Calculated properties

* Ti4Co7Ge6 (space group Im-3m), +4.5% shear strain between [110] and [001]: PBEsol N(E) within ~0.4 eV of E_F 0.635 states/eV per atom, strain energy per atom 9.719 meV atom⁻¹, shear stress component 5.420 GPa
* GeSi₄C₄Sn (space group Imm2, no. 44), (001) biaxial strain, ε = -1%: PBE (remark: doubtful) strain energy per atom 2.497 meV atom⁻¹
* Ru-Co-Ag-Al compound Ru₂CoAgAl₄ (space group R3̄m, no. 166): SevenNet-0 (machine-learned potential) min. optical phonon freq. at Γ (imag. as negative) 92.45 cm-1
* Y2CuS4 (space group I4/mmm): PBEsol ΔE_f -1.4 eV atom⁻¹
* lanthanum rhodium germanide LaRhGe₃ (space group I4mm, no. 107), (110) biaxial strain, ε = +3%: MS2 N(E) within ~0.2 eV of E_F 0.310 states/eV per atom
* Zn2HgSn (space group Cm): MACE-MPA-0 (machine-learned potential) G_VRH 4.57 GPa, E_VRH 13.25 GPa, polycrystalline Poisson's ratio ν (Hill average) 0.449, longitudinal wave speed c_L in a polycrystal 2.402 km/s, polycrystalline shear wave velocity 0.728 km/s, Debye temperature from elastic wave velocities 88.59 K
* AuTeI (space group P2₁/c, no. 14): r2SCAN+D3(BJ) length of lattice vector a 7.302 Å, unit-cell parameter b 7.704 Å, c-axis length 7.311 Å, volumetric mass density 7.574 g/cm3, average nearest-neighbor distance 2.665 Å, angle β between the conventional lattice vectors a and c 105.7 deg [experiment: a = 7.313, b = 7.624, c = 7.255 Å (crystal structure determination, on the paper's own axes)]
* K6NiBi3Sb2 (space group Pmmn): PBE highest spin moment of any atom 0.000 μ_B
* Li-Ag compound LiAg₃ (space group P6₃/mmc, no. 194): r²SCAN (remark: doubtful) N(E) within ~0.2 eV of E_F 0.293 states/eV per atom
* gallium scandium aluminum oxide Ga₂ScAlO₆ (space group R3, no. 146): SevenNet-0 (machine-learned potential) min. optical phonon freq. at Γ (imag. as negative) 162.7 cm-1
* lead zirconium niobium oxide Pb₂ZrNbO₆ (space group P4/mmm, no. 123): PBE V/N 14 Å³/atom
* Y5AlAs6 (space group P-6m2): PBEsol calculated band gap 0.0 eV
* Ta-W-Co compound Ta₂WCo₉ (space group R3m, no. 160), [112̄0] axis strained uniaxially by +0.75%: PET-OMat-S (machine-learned potential) strain energy per atom 0.608 meV atom⁻¹, uniaxial stress (tension positive) 2.235 GPa
* tungsten titanium oxide WTiO₄ (space group P2₁/c, no. 14), [100] axis strained uniaxially by -2%: PBE maximum distance from Ti to its first-shell neighbors 2.035 Å, average transverse strain 0.802 %
* kochkarite (PbBi₄Te₇), [112̄0] axis strained uniaxially by +2.4%: GFN1-xTB (tight binding) strain energy per atom 1.809 meV atom⁻¹, uniaxial stress (tension positive) 0.820 GPa
* silver mercury nitride AgHg₂N (space group P4/mmm, no. 123): PBE density of states at the Fermi level 0.404 states/eV per atom, mean carrier speed at the Fermi energy 5.949 10⁵ m/s
* InB3P2Sb2 (space group R3m): SevenNet-0 (machine-learned potential) min. optical phonon freq. at Γ (imag. as negative) 43.51 cm-1
* Rb2TaNbO6 (space group Pm): MACE-MPA-0+D3(BJ) (machine-learned potential) ΔE_f -2.7 eV atom⁻¹
* gallium indium phosphide GaIn₆P₇ (space group R3m, no. 160), (0001) biaxial strain, ε = -1.6%: PBE+D4 calculated minimum direct band gap 0.569 eV
* In2Al3SbAs4 (space group Cm): PBE+D3(BJ) ΔE_f -0.2 eV atom⁻¹
* ThPt2Si2 (space group I4/mmm): PBEsol V/N 18 Å³/atom
* Cs₃As (cesium arsenide) (space group Fm3̄m, no. 225): r²SCAN V/N 43 Å³/atom [experiment: Cs3As (P63cm): volume 46.77 Å³/atom (293 K, diffraction)]
* rocksalt sodium iodide, [111] axis strained uniaxially by -4.5%: HSEsol calculated band gap 4.5 eV [experiment: unstrained NaI (Fm-3m): band gap 5.96 eV (from Wannier series limit, n=1 and 2 lines, optical exciton series)]
* indium copper sulfide InCuS (space group Pma2, no. 28): rVV10 N(E) within ~0.4 eV of E_F 0.200 states/eV per atom
* KSrHfBiO6 (space group F-43m): PBE0@PBE calculated minimum direct band gap 3.662 eV
* Mn₂NiTeO₆ (space group P2₁/c, no. 14): PBE+U magnetic moment per atom 0.0 μB per atom
* strontium scandium iron oxide Sr₃ScFeO₆ (space group R3̄c, no. 167): r²SCAN calculated band gap on the k-point mesh, which may exceed the true gap (0 if below 0.1 eV) 1.61 eV
* Ti₂P₄Se (space group P6̄m2, no. 187): PBE length of lattice vector a 4.263 Å, c-axis length 10.20 Å, volumetric mass density 3.089 g/cm3, average nearest-neighbor distance 2.375 Å
* hafnium titanium silicide Hf₃Ti₅Si₈ (space group Pmm2, no. 25), pressure: 5 GPa: optB88-vdW N(E) within ~0.4 eV of E_F 0.509 states/eV per atom
* Cu2GaScO4 (space group P-3m1): LDA (remark: doubtful) reciprocal of the direction-averaged inverse hole effective mass 1.028 m0
* Ga2NAs (space group R3m): r2SCAN+D4 calculated band gap 0.0 eV
* 6R-CaGe2 (space group R-3m): PBEsol C44 41.84 GPa, polycrystalline Poisson's ratio ν (Hill average) 0.241, longitudinal wave speed c_L in a polycrystal 4.691 km/s, polycrystalline shear wave velocity 2.740 km/s, Debye temperature from elastic wave velocities 318.6 K